triclinic SrPb2(PF6)F5 (P1) by LDA -> calculated minimum direct band gap 5.04 eV
CrPS4 (C2/m) by r2SCAN+rVV10 -> calculated minimum direct band gap 1.34 eV; vs experiment: optical gap 1.4 eV (optical absorption edge)
triclinic BeAl3SiN5 (P1) by HSE -> calculated minimum direct band gap 6.27 eV
cubic cesium hexaiodoplatinate (Fm-3m) by r²SCAN -> calculated minimum direct band gap 0.78 eV; vs experiment: band gap 1.3 eV (powder, experimental gap)
rhombohedral manganese carbodiimide (R-3m) by HSE -> calculated minimum direct band gap 3.95 eV, density ρ 3.38 g/cm³
Sr5Ta4O15 (P-3c1) by HSE -> calculated minimum direct band gap 5.05 eV, calculated E_g^SOC 4.92 eV, density ρ 7.27 g/cm³, energy above the convex hull of competing phases -1 meV atom⁻¹; vs experiment: Sr5Ta4O15 (P-3m1): band gap 4.51 eV (powder, optical absorption); Sr5Ta4O15 (hexagonal, P-3m1): band gap 4.75 eV (powder)
triclinic LiSiBO4 (P1) by r²SCAN -> calculated minimum direct band gap 7.38 eV
trigonal AlSi4C4N (P3m1) by HSEsol -> calculated minimum direct band gap 3.78 eV, density ρ 3.28 g/cm³, energy above the convex hull of competing phases 25 meV atom⁻¹
tetragonal La2Pd2O5 (P42/m) by r2SCANh -> calculated minimum direct band gap 2.53 eV, density ρ 7.53 g/cm³, energy above the convex hull of competing phases -64 meV atom⁻¹; vs experiment: density 7.555 g/cm³ (powder, X-ray)
triclinic Li3B2Cl9 (P-1) by r2SCAN+rVV10 -> calculated minimum direct band gap 3.98 eV
trigonal Bi2TeSe2 (P3m1) by HSE -> calculated minimum direct band gap 0.94 eV; vs experiment: Bi2TeSe2 (alloy, R-3m): band gap 0.25 eV (ARPES at 10-80 K)
monoclinic FeScO2(OH)2 (Cc) by r2SCAN+U -> calculated minimum direct band gap 3.04 eV
CaSiN2 (I-42d) by r2SCANh -> calculated minimum direct band gap 5.48 eV, density ρ 3.35 g/cm³; vs experiment: CaSiN2 (orthorhombic, Pbca): optical gap 4.16 eV (approximate value, diffuse reflection spectrum)
monoclinic Na3RhF6 (P21/c) by GGA-PBEsol -> calculated minimum direct band gap 2.13 eV
triclinic Mg2Hf3Ta2O13 (P1) by GGA-PBE -> calculated minimum direct band gap 3.72 eV
tetragonal Cs2KPbF5 (I4mm) by HSE -> calculated minimum direct band gap 6.03 eV
tetragonal Cs2ZnSnTe4 (I-42m) by HSE -> calculated minimum direct band gap 2.10 eV
I-copper tungsten sulfide by HSEsol -> calculated minimum direct band gap 2.81 eV, calculated E_g^SOC 2.45 eV, density ρ 4.77 g/cm³, energy above the convex hull of competing phases 62 meV atom⁻¹; vs experiment: optical gap 2.1 eV (roughly, at an unstated temperature, by diffuse reflectance, on a powder)
hexagonal CsNaSe (P63/mmc) by HSE -> calculated minimum direct band gap 2.86 eV
orthorhombic BaCdS2 (Pnma) by HSE -> calculated minimum direct band gap 2.78 eV
monoclinic Cs2Zn3TeS3 (Cc) by HSE -> calculated minimum direct band gap 3.64 eV
cubic K3TaSe4 (I-43m) by HSE -> calculated minimum direct band gap 2.84 eV
orthorhombic Ba2ZnAs2 (Ibam) by HSE -> calculated minimum direct band gap 1.36 eV, density ρ 5.29 g/cm³, energy above the convex hull of competing phases -68 meV atom⁻¹
tetragonal K2ZnCl2F2 (I4/mmm) by r²SCAN -> calculated minimum direct band gap 5.16 eV